Computed values

Ta3CoN (space group P-1)
functional: r2SCAN meta-GGA
net moment: 0.00 μB/atom

Hf3Zr3CuSb2 (space group P-62m)
functional: r2SCAN meta-GGA
field gradient Vzz (Sb): 2.55 ×10²¹ V/m²
field gradient's asymmetry (Sb): 0.00
quadrupole coupling size (Sb): 33.4 MHz
highest NQR line (Sb): 10.0 MHz

Sr₂Pt (space group P-62m, no. 189)
functional: r2SCAN meta-GGA
energy of formation: -0.66 eV/atom

Ac₃Mg₂TaO₉ (space group P-3m1, no. 164)
functional: r2SCAN shifted to the HSE06 gap
refractive index at long wavelengths: 2.05
electronic permittivity: 4.21
refractive index at 589 nm: 2.09
birefringence at long wavelengths: 0.022
birefringence at 589 nm: 0.023
Abbe number: 40

ZrNiPdZn (space group F-43m, no. 216)
functional: r2SCAN meta-GGA
states at the Fermi level per eV per atom of its element (Zr 4d): 0.87
states at the Fermi level per eV per atom of its element (Ni 3d): 0.65
states at the Fermi level per eV per atom of its element (Pd 4d): 0.24
states at the Fermi level per eV per atom of its element (Zn 3d): 0.008

VNi₅Cu₂ (space group I4/mmm, no. 139)
functional: r2SCAN meta-GGA
nearest neighbours (Ni–Ni): 2.45 Å
nearest neighbours (V–Ni): 2.45 Å
nearest neighbours (Ni–Cu): 2.49 Å

HfZrTi2N4 (space group P2/m)
functional: r2SCAN meta-GGA
remark: metallic, and in good metals electrons carry most of the heat
bulk over shear modulus: 1.57
longitudinal sound speed: 7.85 km/s
transverse sound speed: 4.61 km/s
mean sound speed: 5.11 km/s
Debye temperature: 690 K
minimum lattice thermal conductivity: 2.0 W/(m K)

LiH₂SeI (space group Pmma, no. 51)
functional: r2SCAN+rVV10
field gradient Vzz (Li): 0.022 ×10²¹ V/m²
field gradient's asymmetry (Li): 0.27
quadrupole coupling size (Li): 0.021 MHz
highest NQR line (Li): 0.011 MHz
field gradient Vzz (H): 1.58 ×10²¹ V/m²
field gradient's asymmetry (H): 0.15

CaAgP (space group P2₁/m, no. 11)
functional: r2SCAN meta-GGA
bulk modulus: 73 GPa

Fe₅Pd₆Cu (space group Immm, no. 71)
functional: r2SCAN meta-GGA
states at the Fermi level per eV per atom of its element (Fe 3d): 0.62
states at the Fermi level per eV per atom of its element (Pd 4d): 0.19
states at the Fermi level per eV per atom of its element (Cu 3d): 0.15

Zr5AgGe3 (space group P63/mcm)
functional: r2SCAN meta-GGA
mean Bader basin volume (Zr): 16.0 Å³
mean Bader basin volume (Ag): 20.1 Å³
mean Bader basin volume (Ge): 24.3 Å³

La3Cu2Zn7 (space group R-3m)
functional: r2SCAN meta-GGA
absorption of a small sphere in water (400 to 700 nm): 17 μm²/μm³
absorption of a small sphere in water (700 to 1350 nm): 4.0 μm²/μm³

Sn4TeSeS2 (space group P2/m)
functional: r2SCAN+rVV10
energy of formation: -0.37 eV/atom

ScGa₂Sn (space group P4/mmm, no. 123)
functional: r2SCAN meta-GGA
plasma frequency: 7.21 eV
rms Fermi velocity: 9.29 ×10⁵ m/s
resistivity times mean free path: 9.52 ×10⁻¹⁶ Ω m²
lowest plasma frequency: 6.96 eV
highest plasma frequency: 7.32 eV
resistivity times mean free path along best axis: 9.40 ×10⁻¹⁶ Ω m²

C14 HfFe2 (space group P63/mmc)
functional: r2SCAN meta-GGA
unscreened plasma energy of free electrons: 3.22 eV
least unscreened plasma energy over polarisations: 2.86 eV
lowest plasmon: 9.51 eV
sunlight absorbed by an opaque piece: 41 %
daylight through a 10 nm film: 15 %
width of hyperbolic range: 0.00 eV

langasite Ba₃Fe₃TaSi₂O₁₄
functional: r2SCAN+U
Curie Weiss temperature: -118 K
experiment: Curie-Weiss temperature = -160 K (from the magnetic susceptibility)